First-principles data

hybrid DFT (HSE06) predicts that GeSi2 (I-4m2) ((001) biaxial strain, ε = -1%) has a calculated Eg (direct) of 1.249 eV.
DFT (PBEsol) gives HgP2 (Pna21) a bulk elastic modulus of 66 GPa.
DFT (r2SCAN) predicts that Al3Ir2La (P6/mmm) has an e-ph resistivity at room temperature (I ∥ ab) of 51.90 μΩ cm, a ρc (phonon-limited, 300 K) of 9.111 μΩ cm, an electron-phonon coupling strength λ of 0.516 and a conduction-electron mean free path at room temperature of 8.906 nm.
hybrid DFT (HSE06) predicts that Fe5W3 (P4/mmm) (at p = 4.5 GPa) (remark: without LO-TO splitting) has a maximum zone-center phonon frequency (no LO-TO splitting) of 329 1/cm.
r2SCAN+rVV10 predicts that GeSc2Se4 (R3m) has a mass per unit volume of 4.630 g/cc, an average distance from each atom to its closest neighbor of 2.623 Å, a lattice parameter a of 3.810 Å, a unit-cell parameter c of 40.94 Å and an avg. 1NN shell distance (Se site) of 2.686 Å.
DFT (PBEsol) gives trichromium silicide (Fm-3m) (uniaxial strain ε = -1.6% along [001]) a net magnetic moment μ of 0.21 μ_B/atom.
r2SCAN+rVV10 predicts that WVSe2Te2 (P3m1) has a lattice parameter a of 3.441 Å, a unit-cell parameter c of 13.50 Å, a mass per unit volume of 7.771 g/cc and an average distance from each atom to its closest neighbor of 2.582 Å.
r2SCAN+SOC gives AgTiZr2 (P42/mmc) an enthalpy of formation of 0.04 eV per atom.
In the lab, WO3 (P4/ncc) shows a volume of 13.74 Å³/atom (diffraction). HISS gives α-tungsten trioxide (P4/ncc) a mean atomic volume of 13.5 A^3/atom.
DFT (r2SCAN) predicts that Mn3Ir3CrV (P-6m2) (remark: doubtful: a missing or small moment may come from starting with too little spin, or none) has an enthalpy of formation of 0.03 eV per atom.
DFT (PBEsol) gives Cd3Zn2STe4 (Imm2) a mean atomic volume of 29.6 A^3/atom.
rev-vdW-DF2 gives In4Co (Pm-3m) an enthalpy of formation of 0.06 eV per atom.
In experiments on GeO2 (P3121), the formation enthalpy is -550 kJ/mol (298 K, thermochemical tables). MACE-MPA-0 (machine-learned potential) gives pyrite-type germanium dioxide an enthalpy of formation of -1.56 eV per atom.
DFT (PBEsol) gives YInSc2N4 (R3m) a second-order elastic constant C33 of 366.6 GPa, a second-order elastic constant C44 of 101.5 GPa, a ν (Hill average) of 0.245, a longitudinal wave velocity of the polycrystalline aggregate of 7.676 km s⁻¹, an isotropic aggregate VS of 4.462 km s⁻¹ and an elastic Debye temperature θD of 639.0 K.
DFT (r2SCAN) gives HgBe3Te4 (P-43m) an optical birefringence (extraordinary minus ordinary) of 0.000.
DFT (PBEsol) predicts that B5AlAs2Sb4 (P3m1) has an enthalpy of formation of 0.32 eV per atom.